HSE06 hybrid DFT predicts that Cd4SSe3 (Pmm2) has a volume of 28 Å³/atom.

DFT (PBEsol) predicts that WCo4Ir4 intermetallic (Cm) has a total magnetic moment per atom of 0.2 Bohr magnetons per atom.

v2-sregTM predicts that MnNi3Co2 (Amm2) has a total magnetic moment per atom of 1.3 Bohr magnetons per atom.

Experimentally, NbAu2 (P6/mmm) has a volume of 16.89 Å³/atom (diffraction). revTPSS gives NbAu2 intermetallic (P6/mmm) a volume of 17 Å³/atom.